First-principles data

Calculations on Sn2Si3Ge5 in Imm2 with SevenNet-0 (machine-learned potential) yield an atomic volume of 24.6 Å³/atom.
Calculations on CuAu-I ordered InGaAs2 in P-4m2 with PW91 yield an atomic volume of 26.5 Å³/atom.
When unstrained Mg2Ni (P6222) is measured, the volume is 17.25 Å³/atom (diffraction). Calculations on hexagonal Mg₂Ni in P6₂22 (+2.4% biaxial strain in the (11-20) plane) with EAM (force field) (remark: doubtful: it relaxed to a cell whose proportions differ from the given one's by over 8%) yield an atomic volume of 19.6 Å³/atom.
Calculations on Pb₃Se₂Te in C2/c (-0.8% biaxial strain in the (100) plane) with GFN1-xTB (tight binding) yield an atomic volume of 27.1 Å³/atom.
With MACE-MPA-0 (machine-learned potential), we obtain for GeSc₂Te₄ in I4̄m2 (+1.6% biaxial strain in the (001) plane) an atomic volume of 30.4 Å³/atom.
In experiments on unstrained TiH2 (Fm-3m), the volume is 7.42 Å³/atom (diffraction). Calculations on delta-TiH2 in Fm-3m (-2.4% uniaxial strain along [111]) with PBEsol yield an atomic volume of 7.0 Å³/atom.
In the lab, TiRu (Pm-3m) shows a volume of 14.47 Å³/atom (diffraction). Calculations on B2 TiRu in Pm-3m with PBEsol yield an atomic volume of 14.1 Å³/atom.
Calculations on TaNbO5 in P2/m with r2SCAN yield an atomic volume of 13.8 Å³/atom.
Experimentally, unstrained GeBr4 (P21/c) has a volume of 34.68 Å³/atom (93 K, diffraction). Calculations on GeBr4 in P21/c (+1.5% biaxial strain in the (001) plane) with CHGNet 0.3.0+D3(BJ) (machine-learned potential) yield an atomic volume of 33.8 Å³/atom.
With WC, we obtain for gallium(III) antimonide (GaSb) an atomic volume of 28.5 Å³/atom.
With r2SCAN, we obtain for Li7Mg in P-6m2 (remark: doubtful: the k-mesh, or the interpolation on it, may be too coarse) an atomic volume of 20.8 Å³/atom.
Experiment gives ThCu2 (P6/mmm) a volume of 19.29 Å³/atom (diffraction). With r2SCAN, we obtain for ThCu2 in P6/mmm an atomic volume of 19.2 Å³/atom.
Calculations on MgCdZnO3 in P3m1 (+3% uniaxial strain along [0001]) with PBE+D3 yield an atomic volume of 13.7 Å³/atom.
With SevenNet-0 (machine-learned potential), we obtain for MnVP₂Br₂ in Pm an atomic volume of 19.4 Å³/atom.
With optB88-vdW, we obtain for CuPt-ordered Ga2SbAs in R3m an atomic volume of 26.8 Å³/atom.
Calculations on HfSnGe₂O₈ in I4̄ with PBEsol yield an atomic volume of 10.3 Å³/atom.
Calculations on La₂Ni₂GaAs in Imm2 (+1% biaxial strain in the (001) plane) with PBEsol yield an atomic volume of 20.5 Å³/atom.
Calculations on Fe₂Co₃PtNi₆ in Pm (-2% biaxial strain in the (010) plane) with PBEsol yield an atomic volume of 10.8 Å³/atom.
Calculations on Re₃C in Cmcm (at 6 GPa) with PBE yield an atomic volume of 12.2 Å³/atom.
In experiments on CdSe (P63mc), the volume is 28.05 Å³/atom (diffraction). Calculations on wurtzite cadmium(II) selenide with SevenNet-l3i5 (machine-learned potential) yield an atomic volume of 30.0 Å³/atom.
When Cu2PbO2 (C2/c) is measured, the volume is 15.08 Å³/atom (diffraction). Calculations on Cu₂PbO₂ in C2/c with PBE yield an atomic volume of 15.7 Å³/atom.
With PBEsol, we obtain for Li₃NbS₄ in P4̄3m an atomic volume of 27.1 Å³/atom.
With PET-OMAD-S (machine-learned potential), we obtain for RhPtCuAl3 in Pmmm an atomic volume of 15.9 Å³/atom.
Calculations on ScTaN₂ in P6₃/mmc with PET-MAD-S 1.6 (machine-learned potential) yield an atomic volume of 10.7 Å³/atom.